| Formula | Space group | Case | experimental value | Functional | Calculated energy gap [eV] |
|---|---|---|---|---|---|
| orthorhombic K2PdTe2 | Immm | - | - | hybrid DFT (HSE06) | 0.89 |
| PbCuScS3 | Cmcm | - | - | hybrid DFT (HSE06) | 2.05 |
| cryolite-type Na3ScF6 | - | - | - | hybrid DFT (HSE06) | 9.33 |
| trigonal Cs2PbF6 | P-3m1 | - | - | HSEsol | 6.02 |
| NaMgCoH4 | I4mm | - | - | DFT (r2SCAN) | 1.37 |
| tetragonal LaBi2O4I | P4/mmm | spin-restricted | - | DFT (PBE) | 1.20 |
| orthorhombic AlSiO2(PO4) | I222 | - | - | DFT (r2SCAN) | 6.17 |
| CaSb2O4 | P4/mmm | - | - | hybrid DFT (HSE06) | 2.18 |
| trigonal Mo4O9 | P3m1 | - | - | hybrid DFT (HSE06) | 2.16 |
| orthorhombic Y2Te3 | Pnma | - | - | r2SCAN+rVV10 | 0.33 |
| rhombohedral NaAcO2 | R-3m | - | - | DFT (r2SCAN) | 3.56 |
| Zr4TcB2As | P4/mbm | - | - | DFT (r2SCAN) | 0.00 |
| tetragonal CaZrAsN | P4/nmm | - | - | hybrid DFT (HSE06) | 0.39 |
| rock-salt AgCl | - | - | band gap = 3.2 eV (indirect) | r2SCAN+rVV10 | 1.42 |
| CaZrO3 | R3c | - | - | hybrid DFT (HSE06) | 6.09 |
| monoclinic Li2TiS3 | C2/m | - | - | hybrid DFT (HSE06) | 1.64 |
| tetragonal PbI2 | P42/nmc | - | PbI2 (hexagonal, P-3m1): band gap = 2.3 eV (300 K, direct) | DFT (PBE) | 1.66 |
| rhombohedral W4Be2C5 | R-3m | - | - | DFT (r2SCAN) | 0.00 |
| tetragonal ZnCo2O4 | I-4 | - | ZnCo2O4 (Fd-3m): optical gap = 2.26 eV (film, optical transmission) | r2SCAN+U | 1.22 |
| TiPt | I41/amd | - | - | DFT (PBE) | 0.00 |
| NO3I | P21 | - | - | hybrid DFT (HSE06) | 2.89 |
| NaCdCl3 | R-3m | - | - | HSE06+D3 | 4.32 |
| monoclinic Y7Te8I5 | Cm | - | - | hybrid DFT (HSE06) | 1.78 |
| orthorhombic Sr2CaAs4 | Fdd2 | start: r²SCAN | - | GW (G0W0 from r2SCAN) | 1.31 |
| orthorhombic Cs2NiAs2 | Pmma | - | - | hybrid DFT (HSE06) | 1.63 |
| hexagonal CaGa2P2 | P63/mmc | - | - | DFT (r2SCAN) | 0.46 |
| orthorhombic Cs2TaO2N | Cmcm | - | - | HSEsol | 3.66 |
| rhombohedral Ba2SrY4O9 | R3 | - | - | DFT (r2SCAN) | 4.29 |
| tetragonal RbNaO | P4/nmm | - | - | hybrid DFT (HSE06) | 3.61 |
| rhombohedral ZrTiN2 | R-3m | - | - | hybrid DFT (HSE06) | 0.00 |
| orthorhombic RbGaH2 | Cmcm | - | - | DFT (r2SCAN) | 1.27 |
| PbSb2O6-type CaSb2O6 | - | - | band gap = 5.0 eV (powder, optical) | r2SCAN+U | 3.66 |